Compound  Space group  Case  Functional  Remark  Result  experimental value
ordered TiGe0.5Si1.5  #25  -  PBEsol  -  mean density of states in a window of roughly ±0.2 eV centred on EF 0.476 states/eV per atom; Drude plasma energy ħω_p averaged over directions 5.750 eV; ρ0λ averaged over transport directions 9.827 10⁻¹⁶ Ω m²  -
AgZn3  #139  -  r2SCAN  -  mean density of states in a window of roughly ±0.2 eV centred on EF 0.249 states/eV per atom; Drude plasma energy ħω_p averaged over directions 8.489 eV; ħω_p,ab 8.759 eV; ωp ∥ c 7.921 eV; ρ0λ averaged over transport directions 9.368 10⁻¹⁶ Ω m²; in-plane ρ0 × λ (⊥ c) 9.236 10⁻¹⁶ Ω m²  -
half-Heusler MnCoTe  -  -  LDA+SOC  -  mean density of states in a window of roughly ±0.2 eV centred on EF 0.415 states/eV per atom; largest local magnetic moment (spin contribution) 3.301 μB; largest orbital moment magnitude on any atom 0.031 μB  -
NbZr2C  #63  +2% biaxial strain parallel to (010)  mBEEF  -  mean density of states in a window of roughly ±0.2 eV centred on EF 0.867 states/eV per atom  -
β-molybdenum digermanide  -  [100] axis strained uniaxially by -2.4%  LDA  -  mean density of states in a window of roughly ±0.2 eV centred on EF 0.263 states/eV per atom; average electron speed at the Fermi level 4.141 10⁵ m/s; energy relative to the unstrained structure 7.893 meV atom⁻¹; longitudinal stress in uniaxial tension (+) or compression (−) -7.207 GPa  -
SrNiGe2  #166  -  BEEF-vdW  -  mean density of states in a window of roughly ±0.2 eV centred on EF 0.337 states/eV per atom; average electron speed at the Fermi level 6.454 10⁵ m/s  -
SrMgCu2  R3m  -  HSEsol  -  mean density of states in a window of roughly ±0.2 eV centred on EF 0.398 states/eV per atom; average electron speed at the Fermi level 7.214 10⁵ m/s  -
Cd3GeN  #221  -  PBEsol  -  mean density of states in a window of roughly ±0.2 eV centred on EF 0.467 states/eV per atom; Voigt–Reuss–Hill shear modulus 11.88 GPa; VRH Young's modulus 34.01 GPa; c11 98.98 GPa; c12 74.37 GPa; c44 11.61 GPa  -
CoPt2Fe2  I4mm  -  rev-vdW-DF2  -  mean density of states in a window of roughly ±0.2 eV centred on EF 0.828 states/eV per atom; DOS spin polarization near EF -46.67 %; largest local magnetic moment (spin contribution) 2.856 μB  -
SrCa2AuN  #123  -  HSE06  -  mean density of states in a window of roughly ±0.2 eV centred on EF 0.432 states/eV per atom  -
Ag5Sn  #189  -  r2SCAN  -  mean density of states in a window of roughly ±0.2 eV centred on EF 0.310 states/eV per atom  -
W3S2Se4  P3m1  on the lattice of Pt3S2Se4  revTPSS  -  mean density of states in a window of roughly ±0.2 eV centred on EF 0.554 states/eV per atom  -
Hf2TiCN2  #44  -  HSE06  -  mean density of states in a window of roughly ±0.2 eV centred on EF 0.247 states/eV per atom  -
Ru2RhNiAl4  Pmm2  -2% uniaxial strain along [100]  vdW-DF2  doubtful: the average over energy may be far from the value at the Fermi level itself, and can even change the other way  mean density of states in a window of roughly ±0.2 eV centred on EF 0.245 states/eV per atom  -
TaNbMoAu  #216  -  mBEEF  -  mean density of states in a window of roughly ±0.2 eV centred on EF 0.739 states/eV per atom; average electron speed at the Fermi level 4.090 10⁵ m/s  -
Ca2NiPtGa  Imm2  at 3 GPa  r2SCAN+rVV10  -  mean density of states in a window of roughly ±0.2 eV centred on EF 0.466 states/eV per atom  -
D022 VNi3  I4/mmm  -  optB88-vdW  -  mean density of states in a window of roughly ±0.2 eV centred on EF 0.684 states/eV per atom; average electron speed at the Fermi level 2.693 10⁵ m/s  -
Nb2C  P-3m1  -  revTPSS  -  mean density of states in a window of roughly ±0.2 eV centred on EF 0.437 states/eV per atom  -
Sn2PbSi  P-6m2  -1% uniaxial strain along [0001]  r2SCAN  -  mean density of states in a window of roughly ±0.2 eV centred on EF 0.161 states/eV per atom; energy relative to the unstrained structure 0.748 meV atom⁻¹; longitudinal stress in uniaxial tension (+) or compression (−) -0.836 GPa  -
Zr3N2  R-3m  +1.2% uniaxial strain along [1-100]  rev-vdW-DF2  -  mean density of states in a window of roughly ±0.2 eV centred on EF 0.517 states/eV per atom  -
Cr2Zn  #139  -  LDA  not the ground state; doubtful  mean density of states in a window of roughly ±0.2 eV centred on EF 0.777 states/eV per atom; average electron speed at the Fermi level 2.125 10⁵ m/s  -
PtNiSi  #156  [1-100] axis strained uniaxially by +2.4%  HSE06  -  mean density of states in a window of roughly ±0.2 eV centred on EF 0.303 states/eV per atom; energy relative to the unstrained structure 3.919 meV atom⁻¹; longitudinal stress in uniaxial tension (+) or compression (−) 3.329 GPa  -
B2 PdCu  Pm-3m  -  LDA  -  mean density of states in a window of roughly ±0.2 eV centred on EF 0.983 states/eV per atom; average electron speed at the Fermi level 3.126 10⁵ m/s  -
Y3AsTe2  #164  -  HSE06  -  mean density of states in a window of roughly ±0.2 eV centred on EF 0.400 states/eV per atom; Voigt–Reuss–Hill shear modulus 40.17 GPa; VRH Young's modulus 101.0 GPa; c11 122.0 GPa; c12 34.64 GPa; c13 53.01 GPa  -
ordered CaAuP0.5Sb0.5  #156  pressurized to 4 GPa  PBEsol  -  mean density of states in a window of roughly ±0.2 eV centred on EF 0.063 states/eV per atom  -
Ti2RhSi2  P4/mbm  -  OFR2  -  mean density of states in a window of roughly ±0.2 eV centred on EF 0.528 states/eV per atom  -
Hf2PdN  P63/mmc  -  PBEsol  -  mean density of states in a window of roughly ±0.2 eV centred on EF 0.651 states/eV per atom; Voigt–Reuss–Hill shear modulus 78.15 GPa; VRH Young's modulus 206.5 GPa; c11 292.6 GPa; c12 138.7 GPa; c13 127.5 GPa  -
VRhZn  P4/nmm  -3% biaxial strain in the (001) plane  r2SCAN  doubtful: the average over energy may be far from the value at the Fermi level itself, and can even change the other way  mean density of states in a window of roughly ±0.2 eV centred on EF 0.636 states/eV per atom  -
ZnInF6  #148  shear strain of +5.4% between the [0001] and [1-100] directions  PBEsol  -  mean density of states in a window of roughly ±0.2 eV centred on EF 0.982 states/eV per atom; energy relative to the unstrained structure 4.234 meV atom⁻¹; τ_shear 1.802 GPa  -
ZrCu2In  #47  -  r2SCAN  -  mean density of states in a window of roughly ±0.2 eV centred on EF 0.530 states/eV per atom; average electron speed at the Fermi level 5.977 10⁵ m/s; Drude plasma energy ħω_p averaged over directions 5.901 eV; ρ0λ averaged over transport directions 9.608 10⁻¹⁶ Ω m²  -
hcp titanium  -  [0001] axis strained uniaxially by +2%  r2SCAN  -  mean density of states in a window of roughly ±0.2 eV centred on EF 0.953 states/eV per atom; average electron speed at the Fermi level 3.009 10⁵ m/s; Drude plasma energy ħω_p averaged over directions 3.773 eV; ħω_p,ab 3.660 eV; ωp ∥ c 3.990 eV; ρ0λ averaged over transport directions 12.46 10⁻¹⁶ Ω m²  unstrained Ti (P63/mmc): plasma energy 2.52 eV (Drude fit by eye to infrared optical constants)
NbMo3  #225  -  r2SCAN+rVV10  -  mean density of states in a window of roughly ±0.2 eV centred on EF 0.503 states/eV per atom; average electron speed at the Fermi level 7.129 10⁵ m/s  -